Computed values

Crystal	Symmetry	Case	Functional	Result	experimental value
BSbO4	P3121	-	DFT-PBE	unit cell dimension a 4.757 Å; lattice parameter c 11.14 Å; crystallographic density D_x 4.484 g/cc; average nearest-neighbor distance 1.554 Å; min. NN distance for B 1.483 Å	-
cubic indium nitride	-	-	DFT-PBEsol	K_0 135 GPa	InN (wurtzite, P63mc): bulk modulus = 125 GPa (X-ray diffraction)
ScCo4Si	P-6m2	-	DFT-PBE	unit cell dimension a 4.888 Å; lattice parameter c 3.780 Å; crystallographic density D_x 6.555 g/cc; average nearest-neighbor distance 2.436 Å; minimum distance from Co to its nearest neighbors 2.359 Å; maximum first-shell Co–neighbour separation r_max 2.444 Å	-
MoReS4	P-6m2	-	PBE+D3(BJ)	formation energy -0.7 eV per atom	-
Li2CuO2 (lithium cuprate)	C2/c	[100] axis strained uniaxially by -0.5%	DFT (LDA)	unit cell dimension a 4.684 Å; unit cell dimension b 8.985 Å; lattice parameter c 4.639 Å; crystallographic density D_x 3.800 g/cc; average nearest-neighbor distance 1.864 Å; minimum distance from Cu to its nearest neighbors 1.816 Å	unstrained Li2CuO2 (Immm): density = 3.68 g/cm³ (single crystal, X-ray diffraction)
HfMoSi	Pnma	+3% biaxial strain in the (001) plane	DFT-PBEsol	mean in-plane stress σ_∥ (positive = tensile) 10.38 GPa	-
alpha-silicon nitride	-	(11-20) in-plane biaxial strain of -1.5%	GFN1-xTB (tight binding)	cell volume per atom 11 Å³ per atom	unstrained Si3N4 (P31c): volume = 10.49 Å³/atom (diffraction)
ScTaPd6	P4/mmm	[001] axis strained uniaxially by +4.5%	DFT-PBEsol	mean transverse strain ε_trans -1.279 %	-
Fe2Co3Ni3	P-4m2	(001) in-plane biaxial strain of -1%	DFT-PBE	lattice strain Δd/d_0 of the (001) planes 1.189 %	-
MoCrS6	Fm-3m	-	DFT-PBE	unit cell dimension a 9.179 Å; crystallographic density D_x 2.923 g/cc; average nearest-neighbor distance 2.269 Å	-
gamma′-Fe3PdN	-	(001) in-plane biaxial strain of +3%	TPSS	near-Fermi-level density of states (DOS, window half-width ≈ 0.2 eV) 0.764 states/eV per atom; DOS spin polarization near E_F -68.08 %; highest spin magnetic moment among all atomic sites 2.709 μB	-
Ti3Nb2CN4	R3m	[0001] axis strained uniaxially by -2%	DFT-PBEsol	unit cell dimension a 3.037 Å; lattice parameter c 36.95 Å; crystallographic density D_x 6.708 g/cc; average nearest-neighbor distance 2.133 Å; minimum distance from N to its nearest neighbors 2.097 Å; maximum first-shell N–neighbour separation r_max 2.182 Å	-
NaMn3O2F6	P21/c	-	PBE+U	unit cell dimension a 5.760 Å; unit cell dimension b 4.985 Å; lattice parameter c 10.39 Å; β angle of the conventional unit cell 96.20 deg	-
GaAlNP	P3m1	[11-20] axis strained uniaxially by -1.2%	PET-OMat-S (machine-learned potential)	lowest optical phonon frequency at Γ (imaginary shown as negative) 110.4 cm-1	-
ZrTiMoN3	P3m1	-	DFT-PBE	calculated bandgap 0.0 eV	-
Mo2SeTe3	P3m1	[0001] axis strained uniaxially by -1%	rev-vdW-DF2	cell volume per atom 24 Å³ per atom	-